Formula & Symmetry & System & lab value & Theory & Remark & Calculated bandgap [eV] \\
\hline
Y5Bi3 & P63/mcm & - & - & PBEsol & - & 0.00 \\
yuanjiangite (AuSn) & - & [0001]–[11$\bar{2}$0] shear strain: +4.5% & unstrained AuSn (B8_1, P63/mmc): band gap = 0 eV (a metal, no gap) & r2SCAN & - & 0.00 \\
K2NaCl3 & I4/mmm & -2% biaxial strain in the (001) plane & - & HSE06@PBE & - & 6.25 \\
CdZn$_{3}$S$_{3}$Se & R3m & -0.5% [0001] uniaxial strain & - & HSE06@PBE & - & 2.55 \\
Si$_{5}$C$_{4}$Ge & R3m & pressurized to 8 GPa & - & r2SCAN & - & 0.00 \\
BiCuSeO & P4/nmm & - & band gap = 0.8 eV (tetragonal ZrCuSiAs type, powder, 300 K, UV-Vis diffuse reflectance) & B3LYP & - & 1.54 \\
Ge$_{2}$Sn & I4/mmm & - & - & LDA & - & 0.00 \\
layered α-lithium aluminate & - & - & - & PBE & - & 6.08 \\
Li$_{4}$TiCO$_{6}$ & C2 & -1% biaxial strain parallel to (001) & - & HSE06 & - & 6.16 \\
CrRu$_{4}$NbN$_{6}$ & P$\bar{3}$m1 & - & - & PBEsol & - & 0.00 \\
rhombohedral cesium germanium chloride & - & uniaxially strained by +1.5% along [1$\bar{1}$00], zero transverse strain & - & HSE06@PBE & - & 2.88 \\
Mg$_{2}$AsCl & R3m & biaxially strained by +3% in the (0001) plane, cell otherwise fixed & - & PBEsol & - & 0.00 \\
W3MoSe6Te2 & Pmm2 & -2% uniaxial strain along [001] & - & LDA & - & 0.63 \\
ScGa$_{3}$O$_{6}$ & Cm & +2% biaxial strain parallel to (001) & - & LDA & - & 2.52 \\
Hf2ZrTiO8 & C222 & -0.8% uniaxial strain along [001] & - & r2SCAN & - & 3.48 \\
tantalum arsenide & I4$_{1}$md & -1.5% biaxial strain parallel to (001) & - & HSE03 & - & 0.00 \\
LiNbO3-type ZnSnO3 & R3c & - & band gap = 3.4 eV & r2SCANh & - & 2.55 \\
BaSr2Ti3O9 & Cmmm & - & - & PBEsol & - & 1.77 \\
SnSiGe$_{2}$ & P3m1 & +2.4% [1$\bar{1}$00] uniaxial strain & - & HSE06 & doubtful: the step to a band edge, which was taken from another method's bands, may not hold here & 0.18 \\
SrCaTi2O6 & I-42m & -4.5% biaxial strain in the (001) plane & - & optB88-vdW & - & 2.37 \\
LaYGa$_{2}$O$_{6}$ & P4/mmm & pressurized to 6 GPa & - & PBEsol & - & 3.01 \\
Sc$_{2}$InAlN$_{4}$ & Cmmm & +2% [100] uniaxial strain & - & GW (G0W0@PBE) & - & 1.75 \\
Sr$_{2}$ZrSnO$_{6}$ & Fm$\bar{3}$m & - & - & PW91 & - & 4.30 \\
zinc-blende CdTe & F-43m & +1.6% uniaxial strain along [001] & unstrained CdTe (zinc blende, F-43m): band gap = 1.5 eV & HSE06 & - & 1.42 \\
Mn2SbPb & P-6m2 & +2% biaxial strain in the (0001) plane, other dimensions held & - & PBEsol & - & 0.00 \\
Sr$_{2}$FeCuO$_{6}$ & Fm$\bar{3}$m & uniaxially strained by +2.4% along [111], zero transverse strain & - & PBEsol & - & 0.00 \\
Ca$_{2}$CdSnCl$_{8}$ & P4mm & - & - & PBEsol+D3(BJ) & - & 1.79 \\
Sc$_{2}$ZrAs$_{2}$Se$_{2}$ & Pmmm & +2% biaxial strain parallel to (001) & - & PBE & - & 0.00 \\
AgVS$_{3}$ & R3c & - & - & PBEsol & - & 0.00 \\
Hf2ZrS6 & R-3 & +2% biaxial strain in the (0001) plane & - & GW (G0W0@PBE) & - & 1.72 \\
Na$_{2}$TaNbO$_{6}$ & Fm$\bar{3}$m & pressurized to 2.5 GPa & - & HSE06@PBE & - & 3.87 \\
TiTaNbC3 & I4mm & -0.5% uniaxial strain along [110] & - & r2SCAN+rVV10 & - & 0.00 \\